DFT results

ScLaS2 (R-3m) by r2SCAN+rVV10 => formation energy -2.27 eV/atom
Rh2As (Fm-3m) by r2SCAN => width of the hyperbolic range of photon energy 0.00 eV, chroma C* 12, lightness L* 76, redness a* -8, yellowness b* 9, least plasma energy over polarisations 6.31 eV
Bi4PbTe7 (P-3m1) by r2SCAN => hole mass in the heaviest direction 0.88 mₑ, holes' distance to the next band at their edge 0.25 eV, electrons' least distance to the next band, among the states near their edge 0.14 eV, holes' least distance to the next band, among the states near their edge 0.08 eV, complexity factor of the electrons in r2SCAN 0.90
Ti6SbSe (Pm-3) by PBE => net magnetic moment 0.00 μB/atom
PbHgO2 (Pnma) by r2SCAN+rVV10 => net magnetic moment 0.00 μB/atom
Os2ThSiC (Cmcm) by r2SCAN => formation energy -0.58 eV/atom
Sn3InBa4 (Pmm2) by phonons alone in r2SCAN, at 300 K => mean free path of electrons at 300 K in r2SCAN 9.6 nm
ScLiCs2Cl6 (Fm-3m) by r2SCAN+rVV10 => volume 26.3 Å³/atom; vs measured: ScLiCs2Cl6 (R-3m): volume = 27.66 Å³/atom (diffraction)
BaLiSb (P6_3/mmc) by G0W0 with spin-orbit coupling => computed band gap 1.46 eV
ReO2F2 (P4/mmm) by r2SCAN+rVV10 => least plasma energy over polarisations 0.12 eV, share of sunlight that a flat surface absorbs 55 %, plasmonic quality −ε1/ε2 at 633 nm 0.00, reflectance at 633 nm 53 %, transmittance of daylight through a film 10 nm thick 98 %, contrast of the reflectance between polarisations at 633 nm 67 points
zinc-blende GeSi by r2SCAN+rVV10 => mean electron effective mass 0.29 m_e
antimony triiodide (SbI3) (R-3c) by HSE06 => computed least direct gap 1.19 eV; vs measured: SbI3 (R-3): band gap = 2.3 eV